Crystal; Symmetry; Case; Theory; Remark; Result; measured
ZnLa₂SrO₅; I4/mcm, #140; -; SevenNet-l3i5 (machine-learned potential); -; volume 15.1 Å³ per atom; -
Mo₆W₄TiZr; C2/m, #12; on the lattice of ZrTiV4Mo6; r²SCAN; -; lowest ω_opt(Γ) (< 0 if imaginary) 132.1 cm⁻¹; -
Ni₂LuCaAs₂; P3̄m1, #164; -; GGA-PBEsol; doubtful; c-axis ρ_e-ph at 300 K 269.6 μΩ cm; -
CsKPtH2; R3m; -; GGA-PBEsol; -; calculated band gap E_g 2.47 eV; -
KNa2AuSe2; Pnnm; -; N12; -; bulk modulus B_0 20 GPa; -
hexagonal Ga₂S₃; -; +2% biaxial strain in the (0001) plane; DD-r2SCANH; -; calculated min. direct gap 3.506 eV; unstrained Ga2S3 (Cc): band gap = 2.8 eV
GaAlSTe₂; Cc, #9; -; GGA-PBEsol; -; "orientationally averaged effective hole mass (harmonic average) 0.431 m0; Hill-averaged shear modulus G_H 17.25 GPa; E_Hill 42.23 GPa; ω_max(Γ) of the simulation cell 456.4 cm⁻¹; energy of mixing ΔE_mix (reference states: Ga₂STe₂ and Al₂STe₂, both in space group Imm2) 2.524 meV per atom; Poisson's ratio from the Hill-averaged bulk and shear moduli 0.224"; -
YSrB₂O₆; R3̄, #148; -; GGA-PBEsol; -; calculated band gap E_g 0.00 eV; -
WScMg₂S₃O₃; P1, #1; -; GGA-PBEsol; without LO-TO splitting; top zone-centre optical mode 886 cm⁻¹; -
Al₂Mg₂Ca; I4/mmm, #139; -; PET-OMat-S (machine-learned potential); doubtful: the cell is unstable against strain in DFT; "C11 33.46 GPa; C12 51.17 GPa; C13 28.30 GPa; C33 82.10 GPa; C44 30.10 GPa"; -
GaNiMo₂; F4̄3m, #216; -; HSE; -; ΔE_f 0.11 eV/atom; -
PtHf₂S₄Se₂; P3m1, #156; -; MACE-MPA-0+D3(BJ) (machine-learned potential); -; "Hill-averaged shear modulus G_H 25.10 GPa; E_Hill 61.90 GPa; C11 135.9 GPa; C12 34.70 GPa; C13 14.26 GPa; C33 33.47 GPa"; -
Fe₂LaGe₂; I4/mmm, #139; +1.6% uniaxial strain along [100], other dimensions held; TASK; -; density of states within about 0.2 eV of the Fermi energy 0.631 states/eV per atom; -
AgO₂F₆; P1̄, #2; at 1 GPa; HSE06+D3(BJ); doubtful: the cell isn't fully relaxed; largest local magnetic moment (spin contribution) 0.314 μB; -
GaNiIrBa; R3m, #160; -; MACE-MPA-0 (machine-learned potential); -; bulk modulus B_0 73 GPa; -
BiPO₄; Cmcm, #63; at 6 GPa; GGA-PBEsol; -; ε_s 23.4; -
GeSi₁₀C; P3m1, #156; -3% biaxial strain in the (0001) plane, other dimensions held; MACE-MPA-0 (machine-learned potential); -; "E_strain 21.80 meV per atom; average of the two in-plane principal stresses (tension taken as positive) -6.441 GPa"; -
PbCaSeO₆; P312, #149; -; GGA-PBEsol; -; ε_s 13.4; -
YLaTe₂F₂; P2/m, #10; -; r²SCAN; -; "orientationally averaged effective hole mass (harmonic average) 0.421 m0; ω_max(Γ) of the simulation cell 418.2 cm⁻¹"; -
Al₃As₂Sb; P6₃mc, #186; -; PET-OMat-S (machine-learned potential); -; "lowest ω_opt(Γ) (< 0 if imaginary) 35.30 cm⁻¹; average lattice thermal conductivity at 300 K 26.67 W/m-K; basal-plane (⊥ c) lattice thermal conductivity at T = 300 K 31.45 W/m-K; κ_L,c(300 K) 17.12 W/m-K; mean phonon thermal conductivity κ_ph at 300 K, excluding phonon-isotope scattering 26.96 W/m-K"; -
Cd₄ZnSSeTe₃; Cm, #8; -; GGA-PBEsol; without LO-TO splitting; top zone-centre optical mode 261 cm⁻¹; -
BiSc₃Se₄Te₂; Cm, #8; -; r2SCAN+rVV10; -; lowest ω_opt(Γ) (< 0 if imaginary) 47.00 cm⁻¹; -
InNiRhSc; Imm2, #44; -; HSE; -; volume 15.9 Å³ per atom; -
Cd4PbS4Se; R3m; -; HSE; -; volume 28.0 Å³ per atom; -
L10 CuAu; P4/mmm, #123; -; optB88-vdW; doubtful; mean carrier speed at the Fermi energy 9.372 10⁵ m/s; -
trigonal Se; P3₁21, #152; +0.75% uniaxial strain along [1-100]; MACE-MPA-0+D3(BJ) (machine-learned potential); without LO-TO splitting; top zone-centre optical mode 206 cm⁻¹; unstrained Se (chain-structured selenium, P3121): highest zone-centre phonon = 236 cm⁻¹ (powder, Raman spectroscopy)
Al₃In₂As₃P₂; R3m, #160; at 3 GPa; AM05; -; volume 23.3 Å³ per atom; -
Zn₄MgS₃Te₂; Imm2, #44; -1% uniaxial strain along [100]; r²SCAN; -; "lattice parameter along the a axis 4.014 angstrom; b-axis length 4.084 angstrom; lattice parameter c 28.75 angstrom; density ρ 4.491 g cm⁻³; mean NN distance 2.432 angstrom; min. Te–1NN distance 2.596 angstrom"; -
TaZnAl2; P4/mmm; -; PET-OMAD-S (machine-learned potential); -; ΔE_f -0.18 eV/atom; -
Ga₂InN₃; P3m1, #156; -; HSE; -; volume 12.7 Å³ per atom; -
Y₄ZnMgO₈; F4̄3m, #216; -; DFT-LDA; -; orientationally averaged effective hole mass (harmonic average) 1.143 m0; -
Mo₆Ta₂TiZr; Amm2, #38; -1.5% biaxial strain in the (001) plane, other dimensions held; r2SCAN+SOC; -; density of states within about 0.2 eV of the Fermi energy 0.794 states/eV per atom; -